{"compound": "2H-copper aluminum dioxide", "space_group": "No. 194", "system": "ε_biax = +1.2% in the (0001) plane", "expt.": "unstrained CuAlO2 (P63/mmc): a = 2.863, c = 11.314 Å; unstrained CuAlO2 (rhombohedral, R-3m): density 5.104 g/cm³ (X-ray)", "method": "GGA-PBEsol", "lattice constant a [Å]": 2.885, "c-axis lattice parameter [Å]": 11.24, "ρ [g/cm3]": 5.023, "mean nearest-neighbor separation [Å]": 1.871, "shortest Cu–neighbor distance in the first coordination shell [Å]": 1.854, "maximum distance from Cu to its first-shell neighbors [Å]": 1.854}
{"compound": "BaSrZn2Ge2", "space_group": "No. 187", "method": "GGA-PBE", "lattice constant a [Å]": 4.388, "c-axis lattice parameter [Å]": 9.629, "ρ [g/cm3]": 5.180, "mean nearest-neighbor separation [Å]": 2.848}
{"compound": "Tb2Cr15Ir2", "space_group": "No. 166", "method": "GGA-PBE", "lattice constant a [Å]": 8.523, "c-axis lattice parameter [Å]": 12.53}
{"compound": "LiLa2FeO6", "space_group": "No. 148", "system": "ε_biax = -2.4% in the (0001) plane", "method": "r²SCAN", "lattice constant a [Å]": 5.320, "c-axis lattice parameter [Å]": 13.29, "ρ [g/cm3]": 6.678, "mean nearest-neighbor separation [Å]": 1.974, "shortest O–neighbor distance in the first coordination shell [Å]": 1.832, "maximum distance from O to its first-shell neighbors [Å]": 1.973}